Computed values

Crystal  Space group  System  Method  Result  experimental value
CdSe  Fm-3m  -  DFT-PBE  mean magnitude of the group velocity on the Fermi surface 4.151 10⁵ m/s; Hill shear modulus 27.22 GPa; E_VRH 70.99 GPa; elastic tensor component C11 102.8 GPa; elastic tensor component C12 39.24 GPa; elastic tensor component C44 24.55 GPa  CdSe (P63mc): shear modulus 15 GPa (polycrystal, 298 K), Young's modulus 42 GPa
rocksalt indium nitride  Fm-3m  -  LAK  average volume per atom 13.0 Å^3/atom  InN (P63mc): volume 15.39 Å³/atom (diffraction)
WCrSb2  P-6m2  with the lattice vectors of WMoSb2  rSCAN  density of states within about 0.2 eV of the Fermi energy 0.390 states/eV per atom; mean magnitude of the group velocity on the Fermi surface 3.408 10⁵ m/s; near-EF spin polarization -10.78 %; maximum local spin moment 3.606 Bohr magnetons  -
ordered Sc0.8In0.2N  C2/m  -  DFT-PBE  computed VBM–CBM gap 0.75 eV  -